## HgSnNAs [R3m]
DFT-PBEsol results
enthalpy of formation: 0.44 eV per atom

## ordered KIn1.5Ga1.5 [R3m]
DFT (r2SCAN) results
remark: doubtful: it includes the strain energy of another functional's geometry
enthalpy of formation: 0.08 eV per atom

## SnSe, isolated sheet
DFT (LDA) results
enthalpy of formation: -0.26 eV per atom

## In2AlN3 [Imm2]
PET-OMat-S (machine-learned potential) results
enthalpy of formation: -0.42 eV per atom

## rhombohedral YOF [R-3m], started as C2/m
DFT-PBEsol results
enthalpy of formation: -3.96 eV per atom
measured: formation enthalpy = -1235 kJ/mol (powder, 298 K, oxide melt drop solution calorimetry)

## Bi2O2Te [I4/mmm]
DFT-PBEsol results
remark: doubtful: it includes the strain energy of another functional's geometry
enthalpy of formation: -0.97 eV per atom

## W2MoCrC4 [Cm]
DFT (r2SCAN) results
enthalpy of formation: -0.09 eV per atom

## Li4SrCS [P-6m2]
SevenNet-l3i5 (machine-learned potential) results
enthalpy of formation: -0.18 eV per atom

## Ni4GeSi3 [Pmc21]
DFT-PBEsol results
enthalpy of formation: -0.53 eV per atom

## MnFe2Pt4Pd5 [Pmmm]
SevenNet-l3i5 (machine-learned potential) results
enthalpy of formation: -0.19 eV per atom

## MgIn2HfO6 [P-3m1]
DFT (r2SCAN) results
enthalpy of formation: -2.43 eV per atom

## Ce2BiAlO6 [P4/mmm]
DFT-PBEsol results
enthalpy of formation: -2.22 eV per atom

## Re3SSe4Te [Cm]
PET-OMAD-S (machine-learned potential) results
remark: doubtful: it includes the strain energy of another functional's geometry
enthalpy of formation: -0.14 eV per atom

## CrWB2 [Amm2]
DFT-PBE results
remark: doubtful: it includes the strain energy of another functional's geometry
enthalpy of formation: -0.44 eV per atom

## Mn3Fe3Ga2 [Amm2]
SevenNet-0 (machine-learned potential) results
enthalpy of formation: -0.07 eV per atom

## ordered Ga0.5Al0.5Bi [P3m1]
DFT (r2SCAN) results
remark: doubtful: it includes the strain energy of another functional's geometry
enthalpy of formation: -0.01 eV per atom